DFT results

PBEsol run on PtNi3Al4 (R3) finished: formation energy from the elements = -0.74 eV atom⁻¹
PBE+D3(BJ) run on HfSe5Te3W3 (Pm, no. 6) finished: formation energy from the elements = -0.48 eV atom⁻¹
PBE run on BiInN4Sc2 (P4/mmm, no. 123) finished: K_0 = 155 GPa
PET-OMat-S (machine-learned potential) run on MoRuSi (F-43m, no. 216), fixed MoCoSi cell (remark: without LO-TO splitting) finished: top zone-centre optical mode = 386 1/cm
r2SCAN+rVV10 run on AlB3N2Sb2 (P3m1, no. 156) finished: average DOS within approximately ±0.2 eV of the Fermi level = 0.198 states/eV per atom
LDA run on Cu3Au-type Cu3Pt (remark: doubtful) finished: average band velocity magnitude at E_F = 5.217 10⁵ m/s
PBE run on IrPt2NiGe2 (P-4m2) finished: average DOS within approximately ±0.2 eV of the Fermi level = 0.383 states/eV per atom
r²SCAN run on Ba2O9SrTi3 (P4/mmm, no. 123) (remark: doubtful) finished: directionally averaged hole effective mass (harmonic mean) = 1.237 m₀
r²SCAN run on NiZr2O5 (Cmcm) finished: magnetization M = 0.00 Bohr magnetons per atom
PBEsol run on ordered LiTa0.5Nb0.5O3 (Amm2, no. 38), under an applied pressure of 20 GPa finished: a-axis length = 5.746 angstrom, cell length b = 6.192 angstrom, c-axis lattice parameter = 6.328 angstrom, density ρ = 5.661 g/cm^3, average nearest-neighbor distance = 1.786 angstrom, min. Nb–1NN distance = 1.733 angstrom
PET-MAD-S 1.6 (machine-learned potential) run on BiCdO6V (P-1, no. 2) finished: isotropic shear modulus μ (Hill approximation) = 39.43 GPa, Young's modulus (Voigt–Reuss–Hill average) = 102.8 GPa, Poisson's ratio (Voigt–Reuss–Hill average) = 0.303, longitudinal wave speed c_L in a polycrystal = 4.629 km s⁻¹, polycrystalline shear wave velocity = 2.459 km s⁻¹, Debye temperature derived from elastic moduli = 345.7 K
PBE run on Ga5Mn2Nd3Sn4 (Immm, no. 71) finished: atomic volume = 22.0 Å^3/atom
PBEsol run on MgGaCH (P4/mmm) finished: K_0 = 113 GPa
LDA run on ordered Cd0.5Hg0.5S0.5Se0.5 (R3m, no. 160), +1.6% strain applied along the [0001] axis finished: atomic volume = 26.3 Å^3/atom
HSE06@PBE run on O3SnZn (R32, no. 155) finished: theoretical minimum vertical band gap = 3.058 eV; vs experimental value: O3SnZn (R-3): optical gap 3.7 eV (at an unstated temperature, by optical absorption)
MEAM (force field) run on hcp Ir (P63/mmc) (remark: without LO-TO splitting) finished: top zone-centre optical mode = 275 1/cm